* HfSH2 (space group R-3m): rVV10 average volume per atom 12 Å³ per atom
* MgRh2Si (space group Fm-3m): r2SCAN+SOC average volume per atom 13 Å³ per atom
* tetragonal MgLi2SnTe4 (magnesium lithium tin telluride) (space group I-4), under 3 GPa: DFT-HSE06 average volume per atom 30 Å³ per atom
* BaCu2O2 (space group I41/amd), at 3 GPa: PET-MAD-S 1.6 (machine-learned potential) average volume per atom 16 Å³ per atom [observed: BaCu2O2 (I41/amd) at ambient pressure: volume = 16.48 Å³/atom (diffraction)]
* tetragonal RbInS2 (rubidium indium sulfide) (space group I4/mcm): DFT-PBEsol average volume per atom 27 Å³ per atom [observed: RbInS2 (C2/c): volume = 29.33 Å³/atom (diffraction)]
* GaAs (gallium arsenide): DFT-HSE06 average volume per atom 23 Å³ per atom [observed: volume = 22.59 Å³/atom (diffraction)]
* CdZn3S2Te2 (space group R3m): rev-vdW-DF2 average volume per atom 26 Å³ per atom
* tetragonal GaGeInTe3 (space group I4mm), (100) plane strained biaxially by +1%: DFT-HSE06 average volume per atom 28 Å³ per atom